* B2 Bi1 F1 O4 (space group No. 145): hybrid DFT (HSE06) computed least direct gap 5.95 eV, computed band gap with spin-orbit coupling 5.02 eV, computed least direct gap with spin-orbit coupling 5.04 eV; vs measured: band gap = 4.43 eV (powder, 295 K, UV-Vis diffuse reflectance)
* InSbTe3 (space group R3m): hybrid DFT (HSE06) computed least direct gap 0.87 eV, computed band gap with spin-orbit coupling 0.14 eV, computed least direct gap with spin-orbit coupling 0.67 eV
* Br6 Li1 Lu1 Rb2 (space group No. 225): hybrid DFT (HSE06) computed least direct gap 5.56 eV, computed band gap with spin-orbit coupling 5.46 eV, computed least direct gap with spin-orbit coupling 5.46 eV
* Al2 S2 Se1 (space group No. 12): hybrid DFT (HSE06) computed least direct gap 3.09 eV, computed band gap with spin-orbit coupling 2.86 eV